* K3LiHg2F9 (P-3m1): r²SCAN Hg-site Vzz 0.98 ×10²¹ V/m², asymmetry parameter η of the Hg EFG tensor 0.00, magnitude of CQ(Hg) 9.13 MHz, maximum mercury nuclear quadrupole resonance (NQR) frequency 4.56 MHz
* Ba5MgAg2 (I4/mcm): r²SCAN Mg-site Vzz -0.46 ×10²¹ V/m², magnitude of CQ(Mg) 2.19 MHz, maximum magnesium nuclear quadrupole resonance (NQR) frequency 0.658 MHz, Ag-site Vzz -4.87 ×10²¹ V/m², asymmetry parameter η of the Ag EFG tensor 0.81
* sillenite Bi12TiO20, point defect Mn_Ti, at the chemical potential limit most favorable to the defect: r2SCAN with HSE06 band edges formation energy ΔEf with the Fermi level at the center of the bandgap -0.05 eV
* Ti5Te4(110) deposited on TaP(001): r2SCAN+rVV10 (remark: the work of separation and contact potential missed their lab checks) interface separation energy 0.77 J/m^2, Φ(Ti5Te4) − Φ(TaP) -0.60 eV
* A-type praseodymium sesquioxide (P-3m1): r²SCAN m* (hole polaron) 4.8 m0
* Li8N2Se (I41md), point defect S_N, at the chemical potential limit most favorable to the defect: r2SCAN with HSE06 band edges (remark: further charges may be stable) formation energy ΔEf with the Fermi level at the center of the bandgap 0.70 eV
* SrSnS2 (P21/c): HSE06+SOC intrinsic S at 900 K -48 μV/K
* Cu2SnS3 (Cc): LAK theoretical minimum direct band gap 0.11 eV
* amorphous Sb7Se93: r²SCAN zero-frequency dielectric constant 8.787
* VFePd6 (P4/mmm): r2SCAN+SOC magnetocrystalline anisotropy energy per unit volume 0.12 MJ/m³, anisotropy energy E_ani 0.044 meV per magnetic atom
* FeZr3F15 (R-3c): r2SCAN+SOC magnetocrystalline anisotropy energy per unit volume -0.0051 MJ/m³, anisotropy energy E_ani -0.0072 meV per magnetic atom
* SiTe2(10-10) on top of ZnSe(110): r2SCAN+rVV10 with HSE06 band edges (remark: this method failed a lab check: a barrier's change between two metals on one substrate) φBn 0.62 eV, φBp 1.72 eV
* Mg4RhAu (C2/m): r²SCAN asymmetry parameter η of the Rh EFG tensor 0.08, Au-site Vzz 8.68 ×10²¹ V/m², asymmetry parameter η of the Au EFG tensor 0.63, magnitude of CQ(Au) 115 MHz, maximum gold nuclear quadrupole resonance (NQR) frequency 61.1 MHz
* SrAu2Zn (Pnma), 197Au Mössbauer spectrum: r²SCAN quadrupolar splitting for Au -2.51 mm/s, Au-site Vzz -21.5 ×10²¹ V/m², asymmetry parameter η of the Au EFG tensor 0.80
* AsSeI (P21/c): HSE06+SOC undoped electrical conductivity over relaxation time along the best-conducting direction at 900 K 6.9e-05 ×10¹⁸ per Ω m s, electrical conductivity divided by relaxation time (undoped, second-best conducting axis, 900 K) 4.4e-05 ×10¹⁸ per Ω m s, undoped σ/τ along the least conducting axis at 900 K 1.8e-05 ×10¹⁸ per Ω m s
* SrPdZnGa2 (I-4m2): r²SCAN shear modulus μ 17.1 GPa, elastic modulus (E) 47.5 GPa, Poisson's ratio ν 0.38, universal elastic anisotropy index 1.9
* MgZnTe2 (Cm): r2SCAN+rVV10 u_rms(Te) along a at 298 K 0.119 Å, RMS atomic displacement (Te, b axis, 298 K) 0.123 Å, rms thermal displacement of Te atoms parallel to c at 298 K 0.123 Å
* Ba3AsN (C2/m), conduction electrons: HSE06+SOC maximum PF/τ at 300 K with a Seebeck coefficient of at least 100 μV/K in magnitude 8.0 ×10¹⁰ W/(m K² s)
* CsAuI2Br (I4/mmm): r2SCAN+rVV10 shifted to the HSE06 gap index of refraction at 589 nm 1.41
* Hf3AuGa3 (C2/m), 197Au Mössbauer spectrum: r²SCAN quadrupolar splitting for Au 2.02 mm/s, Au-site Vzz 18.6 ×10²¹ V/m², asymmetry parameter η of the Au EFG tensor 0.41
* kesterite-type CZGSe: r²SCAN m* (hole polaron) 0.43 m0
* Sr3CuN2 (C2/c): r²SCAN magnitude of CQ(N) 0.883 MHz, maximum nitrogen nuclear quadrupole resonance (NQR) frequency 0.817 MHz
* ZnGaON (Pca21), point defect V_Zn: DD-RSH-CAM (−/2−) double acceptor level above the valence band 2.62 eV, (−/2−) double acceptor level below the conduction band 0.81 eV
* As2TeSe2 (C2/m), point defect F_Te, at the chemical potential limit most favorable to the defect: r2SCAN+rVV10 with HSE06 band edges energy of formation for net charge +1 with the electron chemical potential at the VBM 0.56 eV, energy of formation for net charge 0 with the electron chemical potential at the VBM 1.36 eV, energy of formation for net charge -1 with the electron chemical potential at the VBM 1.94 eV
* Sc2Mn3Si (P63/mmc): r2SCAN+SOC Sc orbital moment for magnetization along the b axis -0.001 μ_B, Mn orbital moment for magnetization along the b axis 0.009 μ_B, local orbital moment on Sc for spin quantisation along the c axis 0.002 μ_B, local orbital moment on Mn for spin quantisation along the c axis 0.010 μ_B
* OsOBrCl (Imm2): r2SCAN+rVV10 shifted to the HSE06 gap index of refraction at 589 nm 3.69
* MgTi2O2(PO4)2 (P21/c), point defect H_i: DD-RSH-CAM (+/0) donor level below the conduction band 2.62 eV
* ordered Hg0.75Cd0.25Te (Pmn21): r2SCAN+rVV10 F_vib including zero-point energy at 100 K 2 meV/atom
* TiNbMnCo (P4mm): r2SCAN+SOC orbital moment μL of Ti for spins parallel to the a axis -0.008 μ_B
* I41md NbP(001) on Pa-3 PdAs2(100): r2SCAN+rVV10 (remark: the work of separation and contact potential missed their lab checks) interface separation energy 1.71 J/m^2, Φ(NbP) − Φ(PdAs2) -0.55 eV
* thorium oxide selenide (ThOSe) (P4/nmm), geometry optimized with r2SCAN: G₀W₀@PBE theoretical minimum direct band gap 1.90 eV; vs measured: band gap = 1.65 eV (single crystal, single-crystal optical absorption)
* W7MoSe16 (P-6m2): r2SCAN+SOC (remark: The undoped crystal's own electrons and holes change the coefficient by 10 μV/K or more up to 10¹⁸ per cm³ at 900 K, and the second set's often at heavier doping and lower temperature too. Those values hang on the gap, and on giving electrons and holes the same relaxation time. r2SCAN usually makes a gap too narrow. HSE06 gives these bands a gap of 1.40 eV) intrinsic S at 600 K -95 μV/K, intrinsic S at 900 K -63 μV/K